Computed values

DFT-PBEsol predicts that Al2CuTa (space group P4/mmm, No. 123) (remark: without LO-TO splitting) has an ω_max(Γ) of 373 1/cm.
CAM-B3LYP gives LaO6Pb2Ta (space group R-3, No. 148) a theoretical direct band gap of 6.938 eV, a Voigt–Reuss–Hill shear modulus of 39.58 GPa, a Hill-averaged Young's modulus of 103.9 GPa, an elastic stiffness constant C11 of 146.4 GPa, an elastic stiffness constant C12 of 85.57 GPa and an elastic stiffness constant C13 of 55.43 GPa.
MACE-MPA-0 (machine-learned potential) predicts that Ni4PdZn5 (space group P4/mmm, No. 123) (remark: doubtful: it relaxed to a cell whose proportions differ from the given one's by over 8%) has an atomic volume of 12.6 Å3/atom.
PET-OMAD-S (machine-learned potential) predicts that CaCd2Sn2Sr (space group P3m1, No. 156) (lattice fixed to that of SrCaZn2Sn2) has a frequency of the lowest Γ-point optical mode (negative values denote imaginary frequencies) of 81.92 1/cm.
DFT-HSE06 gives GaN7Sc6 (space group Immm, No. 71) a formation enthalpy of -1.79 eV/atom.
DFT-PBEsol gives Ag2AlBS4 (space group I-4, No. 82) (+1.5% biaxial strain parallel to (001), zero out-of-plane strain) a frequency of the lowest Γ-point optical mode (negative values denote imaginary frequencies) of 38.33 1/cm, a one-third of the trace of the high-frequency dielectric tensor of 6.979, a long-wavelength index of refraction (isotropic average) of 2.642 and a signed birefringence (nε − nω) of -0.106.
mBEEF predicts that Pb5S2Se3 (space group I4/mmm, No. 139) (+1.5% biaxial strain parallel to (001)) has an elastic strain energy of 4.509 meV per atom and an avg. in-plane stress (+ = tension) of 1.746 GPa.
DFT (LDA) gives Ag2Ba2Bi2SSe5 (space group Pm, No. 6) (remark: doubtful: it includes the strain energy of another functional's geometry) an energy relative to the composition-weighted average of BaAgBiSe3 and BaAgBiS3 in their P21/m forms of 2.161 meV per atom.
DFT-PBEsol predicts that alpha-W ([111] axis strained by +1%, remaining dimensions unchanged) has a theoretical band gap of 0.00 eV. Experiment gives unstrained W (Im-3m) a band gap of 0 eV (a metal, no gap).
DD-PBE0 gives GeS8Sn3 (space group P1, No. 1) a theoretical band gap of 3.21 eV.
DFT-PBEsol predicts that CoNi4Pd3 (space group P4/mmm, No. 123) has a bulk modulus B0 of 216 GPa.
r2SCAN+D3(BJ)-ATM predicts that Ca2LaNbO6 (space group I4/m) has a CBM effective mass of 0.97 m₀.
PET-OMAD-S+D3(BJ) (machine-learned potential) predicts that AlBaH6Na (space group F-43m, No. 216) has an atomic volume of 11.6 Å3/atom.
PET-OMat-S (machine-learned potential) gives B2InMn2 (space group Cmmm, No. 65) an atomic volume of 10.6 Å3/atom.
PBEsol+D3 predicts that Al2GaInSb4 (space group P-4m2, No. 115) has an atomic volume of 30.1 Å3/atom.
MACE-MPA-0 (machine-learned potential) predicts that As3BiTl4 (space group P-43m, No. 215) has a polycrystalline longitudinal sound velocity of 2.236 km/s, a transverse elastic wave velocity in the polycrystal of 0.815 km/s and a Debye temperature (elastic) of 85.03 K.